How well do first-principles methods describe marcasite-type RuAs2?

### Band gap
| source | value | notes |
|---|---|---|
| HSE06 | 0.96 eV | calculated |
| GW (G0W0@PBE) | 0.81 eV | calculated |
| LDA | 0.42 eV | calculated |
| CAM-B3LYP, on the r2SCAN structure | 3.33 eV | calculated |
| G0W0@r2SCAN, on the r2SCAN structure | 0.85 eV | calculated |
| MS2 | 0.55 eV | calculated |
| PBEsol-1/2, on the r2SCAN structure | 0.54 eV | calculated |
| G0W0@HSE06, on the r2SCAN structure | 1.04 eV | calculated |
| PBE0 | 1.59 eV | calculated |
| PBE | 0.45 eV | calculated |
| GW (G0W0@LDA) | 0.74 eV | calculated |
| LC-ωPBE, on the r2SCAN structure | 5.11 eV | calculated |
| r²SCAN | 0.57 eV | calculated |
| r2SCAN-L | 0.49 eV | calculated |
| measured | 0.69 eV | powder, temperature-dependent resistivity |
| measured | 0.8 eV | optical gap, powder, 295 K, approximate, diffuse reflectance |

### Volume
| source | value | notes |
|---|---|---|
| r2SCAN+rVV10 | 16.71 Å³/atom | calculated |
| optB86b-vdW | 16.9 Å³/atom | calculated |
| PBEsol | 16.57 Å³/atom | calculated |
| vdW-DF2 | 19.08 Å³/atom | calculated |
| PBE | 17.18 Å³/atom | calculated |
| r²SCAN | 16.86 Å³/atom | calculated |
| r2SCAN+D3 | 16.61 Å³/atom | calculated |
| HSEsol | 16.18 Å³/atom | calculated |
| PBE0 | 16.52 Å³/atom | calculated |
| PET-OMat-S (machine-learned potential) | 17.19 Å³/atom | calculated |
| OFR2 | 16.66 Å³/atom | calculated |
| B3LYP | 17.46 Å³/atom | calculated |
| SevenNet-l3i5 (machine-learned potential) | 17.25 Å³/atom | calculated |
| LDA | 16.34 Å³/atom | calculated |
| measured | 16.61 Å³/atom | diffraction |

### Lattice thermal conductivity at 300 K
| source | value | notes |
|---|---|---|
| PBEsol | 35.72 W/(m K) | calculated |
| r²SCAN | 34.37 W/(m K) | calculated |
| PET-MAD-S 1.6 (machine-learned potential) | 32.3 W/(m K) | calculated |
| PET-OMat-S+D3(BJ) (machine-learned potential) | 34.8 W/(m K) | calculated |
| PET-OMat-S (machine-learned potential) | 27.22 W/(m K) | calculated |
| Boltzmann equation in r2SCAN | 34.6 W/(m K) | calculated |
| Boltzmann equation in the hybrid HSE06, by the Boltzmann equation in HSE06 | 42.28 W/(m K) | calculated |
| measured | 16 W/(m K) | thermal conductivity, polycrystal, 295 K, laser flash |

### Density
| source | value | notes |
|---|---|---|
| PBEsol | 8.38 g/cm³ | calculated |
| r2SCAN+rVV10 | 8.31 g/cm³ | calculated |
| r²SCAN | 8.24 g/cm³ | calculated |
| LDA | 8.498 g/cm³ | calculated |
| PBE | 8.089 g/cm³ | calculated |
| HSE06 | 8.41 g/cm³ | calculated |
| measured | 8.25 g/cm³ | anduoite (marcasite type) |
| measured | 8.364 g/cm³ | loellingite, 298 K |